TaOI2 (space group C2/m)
functional: HSE06+D3
theoretical minimum vertical gap between the valence and conduction bands: 1.87 eV
theoretical band-gap energy (incl. SOC): 1.62 eV
theoretical density: 7.32 g/cm^3
energy relative to competing phases: -20 meV per atom

KY(SO4)2 (space group R-3)
functional: HSE06 hybrid DFT
theoretical minimum vertical gap between the valence and conduction bands: 7.64 eV
theoretical density: 2.84 g/cm^3

V2SrBa2O8 (space group R3m)
functional: HSE06 hybrid DFT
theoretical minimum vertical gap between the valence and conduction bands: 5.51 eV

TlInSe2 (space group I-4m2)
functional: HSE06 hybrid DFT
theoretical minimum vertical gap between the valence and conduction bands: 1.91 eV
lab value: TlInSe2 (TlSe type, I4/mcm): smallest direct gap 1.36 eV (single crystal, forbidden direct transition, extrapolated to zero pressure, optical absorption)

CoTeO4 (space group I4_1md)
functional: HSE06 hybrid DFT
theoretical minimum vertical gap between the valence and conduction bands: 0.62 eV
theoretical density: 6.27 g/cm^3
lab value: CoTeO4 (dirutile-type monoclinic, P21/c): band gap 2.42 eV (optical absorption spectroscopy)

BiZnO2Br (space group P4mm)
functional: HSE06 hybrid DFT
theoretical minimum vertical gap between the valence and conduction bands: 3.97 eV

chalcopyrite BeGeP2
functional: HSE06 hybrid DFT
theoretical minimum vertical gap between the valence and conduction bands: 1.92 eV

CuCaI3 (space group P-3m1)
functional: HSE06 hybrid DFT
theoretical minimum vertical gap between the valence and conduction bands: 3.49 eV